zinc blende CdS, +1.5% uniaxial deformation along [001]; PBEsol+D3(BJ); mean atomic volume 24.3 Å³ per atom [experiment: unstrained CdS (F-43m): volume = 24.81 Å³/atom (diffraction)]
wurtzite GaN (P63mc); PBE0; computed band gap 3.51 eV [experiment: band gap = 3.39 eV (wurtzite, 298 K)]
Bi₂SSeTe, 2D sheet, biaxial in-plane strain ε = -1.5%; DFT (PBEsol); strain energy Es 4.024 meV/atom; average in-plane stress (tensile positive) -1.315 N/m
Zr₂CS₂ (I4/mmm, No. 139); DFT-LDA; mean atomic volume 19.6 Å³ per atom
WSeTe, 2D sheet, uniaxial Δa/a0 = +1.5%, with a the shortest lattice vector; vdW-DF2; work function φ 5.13 eV
TaW₃Te₈ (Imm2, No. 44); DFT-LDA; heat of formation -0.07 eV/atom
NbMoAl₁₀ (P312, No. 149); PET-OMat-S (machine-learned potential); heat of formation -0.23 eV/atom
In3GaSe3S (P3m1), +0.8% uniaxial strain along [11-20]; PBE+D3(BJ); computed minimum direct band gap 0.353 eV
Li₂InAs (P6₃/mmc, No. 194), at 2 GPa; DFT-LDA; electronic DOS in a window of about ±0.2 eV centered on the Fermi energy 0.406 states/eV per atom
Li₂CaSi (Pm3̄m, No. 221); MACE-MPA-0 (machine-learned potential); GH 16.43 GPa; Hill-averaged Young's modulus 42.11 GPa; highest phonon frequency at q = 0 for the cell used in the calculation 451.4 1/cm; ΔE vs. Fm3̄m order 226.0 meV/atom; Poisson's ratio from the Hill-averaged bulk and shear moduli 0.281; polycrystalline longitudinal sound velocity 5.662 km/s
Rh2O3 (R-3c), +3% biaxial strain in the (0001) plane, other dimensions held; DFT (PBE); effective mass of electrons 2.15 m_0
Al₄TeSeS₂ (P3m1, No. 156), +1% isotropic strain within the (0001) plane; PBE+D3(BJ) (remark: without LO-TO splitting); maximum zone-center phonon frequency (no LO-TO splitting) 463 1/cm